First-principles data

compound; space group; case; method; remark; result; experiment
VInF3; Pm-3m; -3% biaxial (111) strain at constant perpendicular cell length; PBEsol+U; -; "maximum site-projected spin moment 2.694 μ_B; strain energy E_s 14.96 meV atom⁻¹; half-trace of the in-plane stress tensor (compression negative) -5.942 GPa"; -
corundum-type V2O3; R-3c; uniaxial strain ∥ [0001]: +0.8%; HSE; -; "maximum site-projected spin moment 1.675 μ_B; strain energy E_s 0.584 meV atom⁻¹; uniaxial stress (tension positive) 2.220 GPa"; unstrained V2O3 (R-3c): ordered moment 1.2 μB (for V)
LiFeF6; P312; using the LiRuF6 cell parameters; GGA-PBEsol; doubtful: two programs disagree under PBEsol; maximum site-projected spin moment 2.222 μ_B; -
NiSnF6; R-3; -1% uniaxial strain along [0001]; vdW-DF-C09; doubtful: it relaxed to a cell whose proportions differ from the given one's by over 8%; "maximum site-projected spin moment 1.661 μ_B; strain energy E_s 0.194 meV atom⁻¹; uniaxial stress (tension positive) -0.510 GPa"; -
SbFeO3; Pm; -; BLYP; not the ground state; maximum site-projected spin moment 3.924 μ_B; -
Ni2GeO4; Fd-3m; at 16 GPa; r²SCAN; -; maximum site-projected spin moment 1.662 μ_B; Ni2GeO4 (spinel, Fd-3m) at ambient pressure: ordered moment 2.2 μB (for Ni, neutron diffraction)
Cs3CuF6; P-1; -; PBEsol+U; -; maximum site-projected spin moment 1.164 μ_B; -
Gd2O2S; P-3m1; using the Er2O2S cell parameters; GGA-PBEsol; -; maximum site-projected spin moment 6.753 μ_B; unstrained Gd2O2S (P-3m1): ordered moment 6.78 μB (powder, for Gd, 1.8 K, magnetisation plateau above 12 T)
VInSbF6; P3; +1% (0001) biaxial strain; SCAN+rVV10; -; maximum site-projected spin moment 2.655 μ_B; -
CoRh3O8; R-3m; -; HISS; -; maximum site-projected spin moment 0.786 μ_B; -
BiFeB2O6; R-3; using the YFeB2O6 cell parameters; r²SCAN-L; -; maximum site-projected spin moment 4.042 μ_B; -
VTl2F4; I4/mmm; +1.6% biaxial strain in the (001) plane; r²SCAN; -; "maximum site-projected spin moment 2.380 μ_B; strain energy E_s 2.584 meV atom⁻¹; half-trace of the in-plane stress tensor (compression negative) 1.581 GPa"; -